Calculations on an ultrathin sheet of SnPtS$_{4}$ with HSE06@PBE yield a computed smallest direct gap of 2.629 eV.
Calculations on NaH$_{2}$P$_{3}$O$_{9}$ in P-1, No. 2 with DFT-r2SCAN yield a computed smallest direct gap of 6.471 eV.
With DFT-PBE, we obtain for ordered Ge$_{0.5}$Si$_{0.5}$O$_{2}$ in C2, No. 5 a computed smallest direct gap of 4.307 eV.
With B3LYP, we obtain for ordered Na$_{0.5}$Li$_{0.5}$C in Imm2, No. 44 (+3% biaxial strain in the (010) plane) a computed smallest direct gap of 5.288 eV.
With GW (G0W0@PBEsol), we obtain for anatase TiO$_{2}$ (+2% uniaxial strain along [110]) a computed smallest direct gap of 3.984 eV. As measured, unstrained TiO2 (anatase, I41/amd) has a smallest direct gap of 3.5 eV.
Calculations on zinc-blende SiGe in F-43m with HSEsol yield a computed smallest direct gap of 2.101 eV.
Calculations on TiSi$_{3}$O$_{8}$ in C2, No. 5 with WC yield a computed smallest direct gap of 4.415 eV.
With rev-vdW-DF2, we obtain for Sn3CdO4 in C2/m (+3.6% biaxial strain in the (001) plane, other dimensions held) a computed smallest direct gap of 1.141 eV.
Calculations on Ga$_{2}$AlSb$_{3}$ in P3m1, No. 156 with DFT-PBEsol yield a computed smallest direct gap of 0.236 eV.
Calculations on an ultrathin sheet of Ga$_{3}$N$_{3}$H$_{2}$ with HSE06@PBE yield a computed smallest direct gap of 2.462 eV.
Calculations on KBr in P6$_{3}$/mmc, No. 194 with DFT-PBEsol yield a computed smallest direct gap of 4.218 eV. Experimentally, KBr (Fm-3m) has a band gap of 7.4 eV.
Calculations on GeSi$_{2}$O$_{6}$ in C2, No. 5 (-3% uniaxial strain along [100], other dimensions held) with PBE0@PBE yield a computed smallest direct gap of 7.322 eV.
With DFT-HSE06, we obtain for rhombohedral BaTiO$_{3}$ in R3m, No. 160 (-2% uniaxial strain along [0001]) a computed smallest direct gap of 4.254 eV. Experimentally, unstrained BaTiO3 (tetragonal, P4mm) has a smallest direct gap of 3.05 eV (single crystal, 298 K, from k^2 extrapolation, optical absorption edge).
With DFT-r2SCAN, we obtain for rock-salt KH a computed smallest direct gap of 3.885 eV.
Calculations on cubic CsSnBr3 in Pm-3m with DFT-HSE06 yield a computed smallest direct gap of 0.593 eV.
With DFT-PBEsol, we obtain for InTaO$_{4}$ in Cmmm, No. 65 a computed smallest direct gap of 2.438 eV.
Calculations on InGa3TeSe3 in P3m1 (+3.6% shear strain between [1-100] and [11-20]) with GW (G0W0@PBEsol) yield a computed smallest direct gap of 0.748 eV.
Calculations on Ga4Se3S in P3m1 (+2.4% shear strain between [11-20] and [0001]) with SCAN yield a computed smallest direct gap of 1.358 eV.
With GW (G0W0@PBE), we obtain for vacancy-ordered double perovskite Cs$_{2}$TiCl$_{6}$ a computed smallest direct gap of 4.987 eV.
With RPBE, we obtain for YScTa2O8 in C2 a computed smallest direct gap of 3.942 eV.
With GW (G0W0@PBE), we obtain for hexagonal BN (+3% uniaxial strain along [0001]) a computed smallest direct gap of 5.355 eV. As measured, BN (hexagonal (layered), P63/mmc) has a smallest direct gap of 6.42 eV (film, 300 K, photocurrent excitation spectroscopy).
Calculations on Ga$_{3}$Al$_{3}$As$_{5}$Sb in P3m1, No. 156 (+2% biaxial strain in the (0001) plane, other dimensions held) with DFT-r2SCAN yield a computed smallest direct gap of 0.170 eV.
With DFT-PBEsol, we obtain for delafossite CuScO2 in R-3m a computed smallest direct gap of 2.165 eV. As measured, it has an optical gap of 3.88 eV (3-layer polytype, powder, UV-vis absorption spectra).
Calculations on Cd4HfSnO8 in P2/m (+0.5% biaxial strain in the (010) plane) with mBJ yield a computed smallest direct gap of 2.623 eV.
Calculations on AgYSi2O6 in P4/mmm (at 4 GPa) with HSE06@PBE yield a computed smallest direct gap of 6.296 eV.
With DFT-PBEsol, we obtain for LiLaTi$_{2}$O$_{6}$ in P4/mmm, No. 123 a computed smallest direct gap of 2.182 eV.
Calculations on Sr$_{2}$HfGeO$_{6}$ in Fm-3m, No. 225 with HSE06@PBE yield a computed smallest direct gap of 6.427 eV.
With revTPSS, we obtain for HfZr3O8 in Pm (+1.2% biaxial strain in the (001) plane) a computed smallest direct gap of 4.517 eV.
Calculations on ordered Cd$_{0.75}$Zn$_{0.25}$Se$_{0.5}$Te$_{0.5}$ in P3m1, No. 156 (-4.5% uniaxial strain along [0001]) with HSE06@PBE yield a computed smallest direct gap of 0.888 eV.
With DFT-PBEsol, we obtain for In$_{4}$GaAlN$_{6}$ in Cm, No. 8 (-2.4% uniaxial strain along [100]) a computed smallest direct gap of 0.542 eV.
Calculations on Cd$_{3}$SeTe$_{2}$ in P3m1, No. 156 with DFT-HSE06 yield a computed smallest direct gap of 1.294 eV.
Calculations on W$_{2}$MoO$_{9}$ in P-3m1, No. 164 (+1.5% biaxial strain in the (0001) plane) with DFT-PBE yield a computed smallest direct gap of 0.423 eV.